Computed values

Compound & Symmetry & System & Theory & Remark & Result & measured \\
\hline
SrFe2ZrO6 & Imm2 & - & MACE-MPA-0 (machine-learned potential) & - & lowest q = 0 optical phonon frequency ν$_{opt}$ (minus sign if imaginary) -177.2 cm⁻¹ & - \\
PbSn & Pm-3m & - & GGA-PBEsol & doubtful & average v$_{F}$ 11.86 10⁵ m/s; ΔE relative to P4/mmm -96.60 meV per atom & - \\
SbVS4 & P-6m2 & spins ferromagnetic & r²SCAN & - & magnetic moment 0.17 Bohr magnetons per atom & - \\
monoclinic yttrium orthoniobate (YNbO$_{4}$) & P2$_{1}$ & -2% biaxial strain in the (001) plane & r²SCAN & - & m$_{e}$* 1.75 m0 & - \\
orthorhombic Ba$_{2}$SnTiO$_{6}$ & Amm2 & -1.5% uniaxial strain along [010] & PET-OMat-S (machine-learned potential) & - & mean atomic volume 14.1 Å³ per atom & - \\
tetragonal MnFeNi$_{6}$ & P4/mmm & +1.6% uniaxial strain along [001] & WC & - & magnetic moment 1.25 Bohr magnetons per atom & - \\
rhombohedral HfZr$_{3}$CN$_{3}$ & R3m & - & r²SCAN & - & electronic density of states near the Fermi level (within about 0.2 eV) 0.289 states/eV per atom & - \\
rhombohedral Ba$_{2}$PCl & R-3m & -1.6% uniaxial strain along [11-20] & HSE06@PBE & - & calculated smallest direct gap 1.742 eV & - \\
tetragonal tungstic oxide (WO$_{3}$) & P4/nmm & +0.8% biaxial strain in the (001) plane & WC & - & E$_{strain}$ 2.726 meV per atom; avg. in-plane stress (+ = tension) 3.733 GPa & - \\
rhombohedral InAlO$_{3}$ & R3m & +0.8% uniaxial strain along [0001] & DFT-LDA & - & E$_{strain}$ 0.573 meV per atom; axial stress under uniaxial loading (tensile positive) 2.150 GPa & - \\
C15 ScAl2 & Fd-3m & - & SCAN & - & electronic density of states near the Fermi level (within about 0.2 eV) 0.571 states/eV per atom & - \\
hcp cadmium metal & - & - & r²SCAN & - & mean atomic volume 22.0 Å³ per atom & volume = 21.59 Å³/atom (diffraction) \\
trigonal SbGa$_{2}$N$_{3}$ & P3m1 & - & DFT-LDA & - & density 6.569 g/cc; average nearest-neighbor distance 1.991 Å; length of lattice vector a 3.182 Å; length of lattice vector c 17.48 Å; ⟨d⟩ from the Sb site to its 4 NNs 2.255 Å & - \\
rh-indium sesquioxide & - & -1% biaxial strain in the (0001) plane & PBE0@PBE & - & calculated energy gap 3.17 eV & unstrained In2O3 (corundum type, R-3c): band gap = 3.0 eV (approximate) \\
Mg$_{2}$SiSe$_{6}$S & - & sheet, -1.5% biaxial strain in its plane & r²SCAN & doubtful: the cells may differ in a second way, such as a distortion that only some of them made, so their differences needn't come from the stated change & E$_{vac}$ − E$_{CBM}$ 5.05 eV & - \\
Hf3ZrO8 & Pmm2 & at 2 GPa & MACE-MPA-0+D3(BJ) (machine-learned potential) & - & lowest q = 0 optical phonon frequency ν$_{opt}$ (minus sign if imaginary) 79.41 cm⁻¹ & - \\